Computed values

PBEsol predicts that Cs2BaCl4 [I4/mmm] has a computed minimum direct energy gap of 4.644 eV. LDA gives HfSn3Zr4N2 [Fmmm] (remark: doubtful: it includes the strain energy of another functional's geometry) a formation energy from the elements of -0.56 eV per atom. r2SCAN gives ordered Ba$_{0.25}$Ca$_{0.75}$O [Cmmm, #65] (remark: without LO-TO splitting) a highest optical phonon frequency at Γ of 497 cm^-1. PBEsol gives naquite (FeSi) (remark: without LO-TO splitting) a highest optical phonon frequency at Γ of 481 cm^-1. Experiment gives FeSi (P213) a highest zone-centre phonon of 466 cm⁻¹ (cubic, single crystal, 20 K, infrared reflectivity with Kramers-Kronig analysis).